CsAg5Se3 (P42/mnm): calculated and measured properties

### Volume
| source | value | notes |
|---|---|---|
| HSE06 | 25.42 Å³/atom | calculated |
| experiment | 24.30 Å³/atom | diffraction |